First-principles data

Calculations on NbPd4 (I4/m) (biaxially strained by -1.5% in the (001) plane) with r2SCAN-L yield an average DOS within approximately ±0.2 eV of the Fermi level of 0.791 states/eV per atom, an E_strained − E_unstrained of 4.177 meV/atom and a mean in-plane normal stress in the tension-positive convention of -2.884 GPa.
With r²SCAN, we obtain for ordered Cd0.75Zn0.25Se (R3m) (remark: doubtful) an average electronic part of the relative permittivity of 6.577 and a long-wavelength refractive index n_∞ averaged over polarisation directions of 2.564.
Calculations on Mg3Ga2O6 (R3m) with AK13 yield a calculated smallest direct gap of 4.052 eV.
With LDA, we obtain for Cu2SiS3 (Cmc2_1) (-1% [100] uniaxial strain) a mean atomic volume of 16.6 Å^3/atom.
With PET-OMAD-S (machine-learned potential), we obtain for Cd2Zn3S2Se3 (R3m) a lowest zone-center optical phonon frequency (negative if imaginary) of 30.42 1/cm.
Calculations on ZnSiS3 (R-3) with r²SCAN yield an electron band mass of 0.52 m₀.
With LDA, we obtain for CuAuIn4 (P4/mmm) an average DOS within approximately ±0.4 eV of the Fermi level of 0.297 states/eV per atom.
With LDA, we obtain for ZrMoSi2 (Pmc21) an average DOS within approximately ±0.4 eV of the Fermi level of 0.704 states/eV per atom.
Calculations on BaLaN4 (C2) with HSE06 yield an average DOS within approximately ±0.2 eV of the Fermi level of 0.382 states/eV per atom.
Calculations on La6Sb3Se2S (C2/m) (+3% [010] uniaxial strain) with r2SCAN+SOC yield a calculated VBM–CBM gap of 0.00 eV.
With GGA-PBEsol, we obtain for TiAgZnAl (F-43m) a single-crystal elastic constant C44 of 64.40 GPa, an intraband plasma frequency ω_p (isotropic average) of 3.452 eV, a (ρλ)_avg over directions of 16.21 10⁻¹⁶ Ω m² and a Hill-averaged Poisson ratio of 0.384.
With r²SCAN, we obtain for Cr2InB2 (Cmmm) a formation enthalpy of -0.06 eV per atom.
Calculations on ZnSnP2 (P-4m2) (biaxially strained by -2% in the (001) plane) with PBEsol on HSE06 bands + SOC yield a spherically averaged electron mobility μ_n (300 K) of 1259 cm²/Vs, an electron mobility at room temperature averaged over directions in the strained plane of 1186 cm²/Vs, an electron mobility μ_e normal to the strain plane at room temperature of 1405 cm²/Vs, a one-third of the trace of the hole mobility tensor at room temperature of 342.9 cm²/Vs, a mean in-plane hole mobility at room temperature (plane of strain) of 342.5 cm²/Vs and a μ_h (300 K, perpendicular to the strained plane) of 343.5 cm²/Vs. As measured, unstrained ZnSnP2 (I-42d) has a hole mobility of 55 cm²/(V s) (295 K).
With HSE06, we obtain for Pb4SSe2Te (Cmmm) a calculated VBM–CBM gap of 0.68 eV.
Calculations on La2Co2I (P-6m2) with r²SCAN yield a mean atomic volume of 25.4 Å^3/atom.
Calculations on ZnAlAsS (R3m) with MACE-MPA-0 (machine-learned potential) (remark: without LO-TO splitting) yield a top zone-centre optical mode of 381 1/cm.
Calculations on MgBeSi2As4 (I-4) with LDA yield a m_h* (harmonic average over directions) of 0.250 m₀, a shear modulus (VRH average) of 40.15 GPa, a modulus of elasticity (Hill average) of 102.2 GPa, a maximum zone-centre phonon frequency ω_max of the modelled cell of 491.3 1/cm, a mixing enthalpy with respect to I-42d MgSiAs2 and I-42d BeSiAs2 of 45.04 meV/atom and a Hill-averaged Poisson ratio of 0.273.
With HSE06, we obtain for Ti2RuZn (P4/mmm) a mean atomic volume of 14.8 Å^3/atom.
With RPA@r2SCAN, we obtain for AuSnAs (R3m) a formation enthalpy of 0.04 eV per atom.
Calculations on LaYCu4 (F-43m) with GGA-PBEsol yield a formation enthalpy of -0.08 eV per atom.
Calculations on Ga4AlP4Sb (Imm2) (-2% biaxial strain in the (001) plane) with HSE06 (remark: without LO-TO splitting) yield a top zone-centre optical mode of 456 1/cm.
Calculations on zinc blende BP (F-43m) (shear strain of +3% between the [110] and [001] directions) with HSE06 yield a lowest zone-center optical phonon frequency (negative if imaginary) of 825.9 1/cm.
Calculations on ordered TiGe0.5Si0.5 (Pmma) with GGA-PBEsol yield a formation enthalpy of -0.44 eV per atom.
Calculations on ordered AlP0.75As0.25 (R3m) with GGA-PBEsol yield an electron band mass of 0.32 m₀.